According to DFT (r2SCAN), Rb2AlH5 (space group Pnma) (remark: the crystal is unstable) has an energy required to liberate one H2 molecule of 0.94 eV per molecule.
At the r²SCAN+U level, NiV9O15 (space group P-1) shows a formation energy per atom of -2.4 eV/atom.
Experimentally, SnSeS (alloy, P-3m1) has a band gap of 1.59 eV (nanostructure, diffuse reflectance). At the hybrid DFT (HSE06) level, Janus SnSeS shows a theoretical direct band gap of 2.19 eV and a theoretical E_g^SOC of 1.48 eV.
At the DFT (r2SCAN) level, cesium hexafluorosilicate (space group Fm-3m) shows a bulk modulus K of 20 GPa.